DFT results

Compound & Symmetry & System & Functional & Remark & Result & experiment \\
\hline
SnHgS$_2$ & P4/mmm & - & DFT-LDA & - & density of states within about 0.2 eV of the Fermi level 0.228 states/eV per atom; mean Fermi velocity 8.303 10⁵ m/s & - \\
La1 Rb1 S6 Ti2 & P4/mmm & - & AM05 & - & density of states within about 0.2 eV of the Fermi level 0.221 states/eV per atom & - \\
Pd$_3$Pt$_2$Fe$_2$ & I4/mmm & - & DFT (PBEsol) & - & density of states within about 0.2 eV of the Fermi level 1.291 states/eV per atom; spin polarisation near the Fermi level -24.11 %; largest spin moment on one atom 2.907 μB & - \\
ScNbSi & Fmmm & - & vdW-DF-cx & - & density of states within about 0.2 eV of the Fermi level 0.575 states/eV per atom & - \\
rock-salt HfC & Fm-3m & - & DFT (PBEsol) & - & density of states within about 0.2 eV of the Fermi level 0.144 states/eV per atom; shear modulus (Hill average) 193.9 GPa; Young's modulus (Hill average) 464.2 GPa; elastic constant C11 555.2 GPa; elastic constant C12 105.8 GPa; elastic constant C44 175.6 GPa & shear modulus 193 GPa (B1 NaCl), Young's modulus 424 GPa (rock salt), C11 500 GPa (B1 NaCl, 298 K), C12 114 GPa (B1 NaCl, 298 K), C44 180 GPa \\
FeCl$_2$ (ferrous chloride) & - & nanosheet & DFT-LDA & - & density of states within about 0.2 eV of the Fermi level 0.915 states/eV per atom; spin polarisation near the Fermi level -100 %; largest spin moment on one atom 3.458 μB & - \\
Co2HfSi2 & I4/mmm & +2.4% uniaxial strain along [001], other dimensions held & r2SCAN meta-GGA & - & density of states within about 0.2 eV of the Fermi level 0.412 states/eV per atom & - \\
SnInCu$_6$ & P4/mmm & - & revPBE & doubtful & density of states within about 0.2 eV of the Fermi level 0.335 states/eV per atom & - \\
MoTaSeTe$_3$ & - & nanosheet & LDA+SOC & - & density of states within about 0.2 eV of the Fermi level 0.725 states/eV per atom & - \\
WN (tungsten mononitride) & P6$_3$mc & - & WC & - & density of states within about 0.2 eV of the Fermi level 0.676 states/eV per atom; mean Fermi velocity 3.955 10⁵ m/s & - \\
Ni (nickel) & Fd$\bar{3}$m & 4.5 GPa & DFT (PBEsol) & - & density of states within about 0.2 eV of the Fermi level 2.049 states/eV per atom; spin polarisation near the Fermi level -61.28 %; largest spin moment on one atom 0.516 μB; enthalpy relative to the hcp structure 235.0 meV/atom & Ni (fcc, Fm-3m) at ambient pressure: ordered moment 0.6 μB (for Ni, 0 K, neutron diffraction) \\
PbSiGe$_2$ & P$\bar{4}$m2 & - & DFT (PBEsol) & doubtful & density of states within about 0.2 eV of the Fermi level 0.088 states/eV per atom & - \\
GaTi & P4/nmm & lattice fixed to that of TiAl & r2SCAN meta-GGA & - & density of states within about 0.2 eV of the Fermi level 0.893 states/eV per atom; mean Fermi velocity 2.689 10⁵ m/s & - \\
FePb$_2$N$_2$ & I4/mmm & - & DFT (PBEsol) & not the ground state & density of states within about 0.2 eV of the Fermi level 0.642 states/eV per atom; spin polarisation near the Fermi level -24.58 %; largest spin moment on one atom 2.782 μB & - \\
Yb & Im-3m & - & DFT (PBEsol) & - & density of states within about 0.2 eV of the Fermi level 2.122 states/eV per atom; mean Fermi velocity 1.215 10⁵ m/s & - \\
GeSi4C4Sn & P3m1 & - & DFT (PBE) & - & density of states within about 0.2 eV of the Fermi level 0.141 states/eV per atom & - \\
FeLuC$_2$ & Amm2 & - & DFT (PBE) & - & density of states within about 0.2 eV of the Fermi level 0.528 states/eV per atom; mean Fermi velocity 2.251 10⁵ m/s; spin polarisation near the Fermi level -29.03 %; largest spin moment on one atom 1.088 μB; Drude plasma energy (mean over directions) 2.823 eV; resistivity times mean free path, ρλ (mean over directions) 17.87 10⁻¹⁶ Ω m² & - \\
IrAs & P63/mmc & - & WC & - & density of states within about 0.2 eV of the Fermi level 0.547 states/eV per atom; mean Fermi velocity 6.842 10⁵ m/s & - \\
fcc platinum & - & - & r2SCAN meta-GGA & - & density of states within about 0.2 eV of the Fermi level 1.696 states/eV per atom; mean Fermi velocity 4.468 10⁵ m/s & - \\
VTa$_2$CN$_2$ & Amm2 & - & rev-vdW-DF2 & - & density of states within about 0.2 eV of the Fermi level 0.207 states/eV per atom & - \\
TiW$_2$HfSi$_4$ & Pmm2 & 10 GPa & DFT-LDA & - & density of states within about 0.2 eV of the Fermi level 0.387 states/eV per atom & - \\
perovskite potassium cobalt fluoride & - & - & DFT (PBE) & - & density of states within about 0.2 eV of the Fermi level 0.922 states/eV per atom; spin polarisation near the Fermi level -99.91 %; largest spin moment on one atom 2.656 μB & ordered moment 3.3 μB (perovskite, for Co) \\
Heusler SnCo$_2$Ti & - & +2% strain along the [110] axis, no transverse cell relaxation & DFT (PBEsol) & doubtful & density of states within about 0.2 eV of the Fermi level 0.397 states/eV per atom; spin polarisation near the Fermi level 41.59 % & - \\
W$_3$Ta$_3$N$_4$ & P4mm & uniaxial [110] strain of +1% & DFT-LDA & - & density of states within about 0.2 eV of the Fermi level 0.303 states/eV per atom & - \\
MoTiBa$_2$O$_6$ & P4/mmm & - & r2SCAN meta-GGA & - & density of states within about 0.2 eV of the Fermi level 0.248 states/eV per atom & - \\
NiPdGeSi & Pmn2$_1$ & ε$_{biax}$ = +0.8% in the (001) plane & DFT (PBEsol) & - & density of states within about 0.2 eV of the Fermi level 0.256 states/eV per atom; energy relative to the unstrained cell 1.240 meV/atom; mean in-plane stress, positive in tension 1.886 GPa & - \\
V$_2$Na$_2$O$_3$S$_3$ & R3m & - & r2SCAN meta-GGA & doubtful & density of states within about 0.2 eV of the Fermi level 0.321 states/eV per atom & - \\
Sc2MnS4Cl2 & I4/mmm & - & LAK & - & density of states within about 0.2 eV of the Fermi level 0.585 states/eV per atom; spin polarisation near the Fermi level 98.84 %; largest spin moment on one atom 3.714 μB & - \\
AlNb$_2$C MAX phase & - & - & DFT-LDA & - & density of states within about 0.2 eV of the Fermi level 0.404 states/eV per atom & - \\
AuY$_6$Ca & P$\bar{6}$m2 & - & DFT (PBE) & - & density of states within about 0.2 eV of the Fermi level 1.886 states/eV per atom & - \\
Pd$_6$TaSc & P4/mmm & - & r2SCAN meta-GGA & doubtful & density of states within about 0.2 eV of the Fermi level 0.206 states/eV per atom & - \\
cubic double perovskite barium iron molybdate & - & - & DFT (PBE) & - & density of states within about 0.2 eV of the Fermi level 0.185 states/eV per atom; spin polarisation near the Fermi level -100 %; largest spin moment on one atom 4.239 μB & ordered moment 4.1 μB (for Fe, 10 K, neutron powder diffraction) \\